crystal  symmetry  case  experiment  method  remark  result
proustite Ag3AsS3  -  -3.6% isotropic strain within the (0001) plane  unstrained Ag3AsS3 (R3c): optical gap 2.01 eV (with the transitions taken as indirect, at an unstated temperature, from a Tauc plot)  DFT (PBEsol)  -  calculated bandgap 0.79 eV
ZnO  P4/nmm, no. 129  -  ZnO (P63mc): highest zone-centre phonon 552 cm⁻¹ (the silent B1 mode, at 10 K, by inelastic neutron scattering, on a single crystal)  r2SCAN+rVV10  without LO-TO splitting  highest optical phonon frequency at Γ 592 cm⁻¹